formula, symmetry, case, theory, volume [Å³/atom], observed
Hf2TiN3, Immm, +1.5% biaxial strain in the (010) plane, PET-MAD-S 1.6 (machine-learned potential), 11.3, -
tetragonal Sc4AlN5, I4/mmm, uniaxial [100] strain of -1%, DFT-PBE, 10.9, -
tetragonal TiO2, P42/nmc, pressure: 8 GPa, BLYP, 10.0, TiO2 (P42/mnm) at ambient pressure: volume 10.40 Å³/atom (diffraction)
monoclinic In5GaN6, Cm, uniaxial [001] strain of -0.8%, GFN1-xTB (tight binding), 16.5, -
vacancy-ordered double perovskite Rb2SnBr6, Fm-3m, pressure: 1 GPa, DFT-PBEsol, 31.3, -
simple cubic Ge, Pm-3m, -, PET-MAD-S 1.6 (machine-learned potential), 19.1, Ge (Fd-3m): volume 22.63 Å³/atom (diffraction)
tetragonal ZrNbN2, I41/amd, -, PET-OMAD-S (machine-learned potential), 11.1, -
cubic V6Ni16Ge7, Fm-3m, -, DFT-PBE, 12.4, -
orthorhombic Li3TaSe2Te2, Cmm2, -, PET-OMat-S (machine-learned potential), 33.9, -
monoclinic HfZr3Se8, C2/m, -, PET-OMAD-S (machine-learned potential), 24.9, -
tetragonal NiMn, P4/mmm, uniaxial [001] strain of -0.75%, MEAM (force field), 11.7, unstrained NiMn (P4/mmm): volume 11.89 Å³/atom (diffraction)
monoclinic BiSbTe3, Cm, -, PBE+D3(BJ), 32.5, -